First-principles data

We ran PET-OMat-S (machine-learned potential) on Sc3AlN4 (#166) (-1% [11-20] uniaxial strain) and found that its volume is 10.7 Å³/atom.
We ran CHGNet 0.3.0 (machine-learned potential) on vanadium dioxide(R) (remark: doubtful: it relaxed to a cell whose proportions differ from the given one's by over 8%) and found that its volume is 10.3 Å³/atom. Measurements on VO2 (P42/mnm) find a volume of 9.77 Å³/atom (diffraction).
When Zn5Hg2SeTe6 (#44) is calculated with optB88-vdW, the volume is 30.9 Å³/atom.
When copper gallium oxide (CuGaO2) (#156) (at 4 gigapascals) is calculated with MACE-MPA-0 (machine-learned potential), the volume is 12.0 Å³/atom. Measurements on CuGaO2 (R-3m) at ambient pressure find a volume of 11.32 Å³/atom (diffraction).
When BaPbSn2O6 (Amm2) (+1% biaxial strain in the (001) plane) is calculated with DFT (PBEsol), the volume is 14.1 Å³/atom.
When chalcopyrite lithium indium telluride (#122) is calculated with PET-OMat-S (machine-learned potential), the volume is 34.1 Å³/atom.
When GaAlAsSb (#25) (-2% [100] uniaxial strain) is calculated with DFT (PBE), the volume is 26.5 Å³/atom.
We ran r2SCAN meta-GGA on O3-sodium chromite (remark: not the ground state) and found that its volume is 10.2 Å³/atom.
When TiW2 (Cmmm) (+1.5% biaxial strain in the (001) plane) is calculated with MACE-MPA-0 (machine-learned potential), the volume is 16.3 Å³/atom.
We ran GFN1-xTB (tight binding) on ZrS2 (P21/c) and found that its volume is 21.1 Å³/atom.
When 1T-SnSSe is calculated with DFT-LDA, the volume is 23.0 Å³/atom.
When Th3Pb2 (P4/mbm) is calculated with SevenNet-l3i5 (machine-learned potential), the volume is 32.1 Å³/atom.
When TaMoN (#129) is calculated with PET-MAD-S 1.6 (machine-learned potential), the volume is 12.4 Å³/atom. Experiment gives it a volume of 12.34 Å³/atom (diffraction).
When Al2AsP (#156) (+3% (10-10) biaxial strain) is calculated with SevenNet-0 (machine-learned potential), the volume is 22.9 Å³/atom.
When MnCoC2O6 (#148) is calculated with DFT (PBEsol), the volume is 9.5 Å³/atom.
We ran DFT (PBE) on Ta3Nb3CN5 (#8) and found that its volume is 10.9 Å³/atom.
When LaCu2Si2 (#139) (+1.5% [110] uniaxial strain) is calculated with r2SCAN meta-GGA, the volume is 17.1 Å³/atom.
When Pt3PO4F3 (#146) is calculated with DFT (PBE), the volume is 16.3 Å³/atom.
When orthorhombic lanthanum chromite is calculated with PBE+U, the volume is 12.3 Å³/atom. As measured, it has a volume of 11.76 Å³/atom (293 K, diffraction).
When Pb3CdTe4 (#123) is calculated with r2SCAN meta-GGA, the volume is 33.3 Å³/atom.
We ran DFT (PBEsol) on Cu3Au-type MnPd3 and found that its volume is 14.3 Å³/atom. Measurements on MnPd3 (I4/mmm) find a volume of 14.83 Å³/atom (diffraction).
We ran DFT (PBE) on Mn3SnN (#166) (at 16 gigapascals) and found that its volume is 11.0 Å³/atom.
We ran WC on AlInN2 (#123) and found that its volume is 10.8 Å³/atom.
When W2MoS9 (#65) (at 1 gigapascals) is calculated with r2SCAN meta-GGA, the volume is 27.3 Å³/atom.